Formula; Symmetry; Case; lab value; Method; Remark; Result
MgTi₂O₄; R3m; oxygen-site sulfur (site 4 of 4), 1 in every 16 substituted; -; DFT-PBEsol; -; substitution energy 3.9 eV
SnZnO₂; Pm; -; -; DFT-r2SCAN; -; "cell parameter a 4.722 Å; unit-cell parameter b 3.309 Å; lattice parameter c 7.641 Å"
AgPb2ClBr4; C2/m; (100) surface, 17.8 Å film; -; MS1; -; ionization potential (IP) 6.3 eV
V3N2; R-3c; -; -; PBEsol+DMFT; -; calculated E_gap 0.0 eV
Ta₃W₂Mo(110) surface; P4/mmm; thickness t = 9.1 Å; -; DFT-r2SCAN; -; surface energy per unit area 3.0 J/m2
La₅IrGa₂(100) surface; Pbam; thickness t = 11.9 Å; -; DFT-r2SCAN; -; surface energy per unit area 0.7 J/m2
K₂PbSeTe(010) surface; P2₁/m; thickness t = 6.8 Å; -; PBEsol+D3; -; ionization potential (IP) 3.8 eV
Sn2GeSi9; P1; P substituting for Sn (next to 2 Ge and 2 Si), 1 in 4; -; DFT-HSE06; -; "calculated widest DOS gap near the Fermi level E_F 0.317 eV; calculated energy gap between occupied and unoccupied states 0.000 eV"
rubidium tetrachloroaurate(III); C2/c; gold-site platinum, 1 in every 6 substituted; undoped RbAuCl4 (layered ABX4 type, monoclinic, C2/c): optical gap 2.37 eV (powder absorption spectroscopy); N12-SX; doubtful; calculated widest DOS gap near the Fermi level E_F 1.529 eV
NbCo₂Te₃; P2₁/m; -; -; PBEsol+DMFT; -; "largest lasting magnetic moment of any d shell in the paramagnetic regime 0.902 Bohr magnetons; largest instantaneous d-shell moment m_inst 1.745 Bohr magnetons"
SrCa₂O₃(10-10) surface; P-3m1; thickness t = 9.0 Å; -; DFT-HSE06; -; calculated smallest direct gap 1.592 eV
In₇P₅As₂; I-4m2; indium-site lead (site 2 of 4), 1 in every 14 substituted; -; DFT-r2SCAN; -; "cell parameter a 4.242 Å; lattice parameter c 41.98 Å; average distance from the dopant site to its 4 nearest neighbors 2.742 Å; change in average atomic volume 1.776 %"